DFT results

Within PET-OMAD-S (machine-learned potential), ZrHfSi2O8 (C222) (+0.5% [100] uniaxial strain) (remark: without LO-TO splitting) is found to have a highest optical phonon frequency at Γ of 885 cm^-1. Measurements on unstrained ZrHfSi2O8 (alloy, I41/amd) find a highest zone-centre phonon of 1014 cm⁻¹ (Raman spectroscopy).
CdZn3S2Te2 (P-4m2) was studied in HSE06@PBE, where its calculated lowest direct band-gap energy E_dir equals 1.583 eV.
Within GGA-PBE, Nb2AsP (Cm) (uniaxial strain ∥ [100]: -4.5%, transverse dimensions constant) is found to have a density of states within about 0.4 eV of the Fermi energy of 0.257 states/eV per atom.
Zn3SeTe2 (P3m1) was studied in HSE06 hybrid DFT, where its calculated lowest direct band-gap energy E_dir equals 1.496 eV.
Within GGA-PBE, MoPt2Si3 (Pmc21) (-0.75% uniaxial strain along [001]) is found to have a largest Si–ligand distance in the first coordination shell of 2.723 Å and an average Poisson strain of 0.194 %.
Within GGA-PBEsol, NbZr3N4 (Cmmm) (strained +1.12% in shear between [001] and [010]) is found to have a mean nearest-neighbor separation of 2.248 Å, a shortest N–neighbor distance in the first coordination shell of 2.242 Å and a largest N–ligand distance in the first coordination shell of 2.265 Å.
Within PBE+D3(BJ), a two-dimensional (2D) nanosheet of In6Se5S (uniaxial strain of -2% parallel to the shortest primitive vector) (remark: doubtful) is found to have an ionization potential (IP) of 5.84 eV.
TaScLa2O7 (Cmmm) was studied in GGA-PBEsol, where its V/N equals 14.0 Å³ per atom.
Within rev-vdW-DF2, MgSn3O4 (P4mm) (at 1 GPa) is found to have a lattice constant a of 3.861 Å, a cell parameter along the c axis of 9.190 Å, a D_calc of 5.388 g cm⁻³, a mean nearest-neighbor separation of 2.142 Å, a shortest O–neighbor distance in the first coordination shell of 1.982 Å and a largest O–ligand distance in the first coordination shell of 2.269 Å.
Within GGA-PBEsol, MoW6N7 (P-6m2) (ε_biax = +3% in the (11-20) plane, all other strains zero) is found to have a mean nearest-neighbor separation of 2.200 Å, a shortest N–neighbor distance in the first coordination shell of 2.156 Å and a largest N–ligand distance in the first coordination shell of 2.380 Å.
Within GGA-PBEsol, Ga2BP3 (Imm2) ((001)-plane biaxial strain: +3%) is found to have a calculated lowest direct band-gap energy E_dir of 1.014 eV.
Within GGA-PBE, CdZnTe2 (P-4m2) is found to have a formation energy of -0.45 eV atom⁻¹.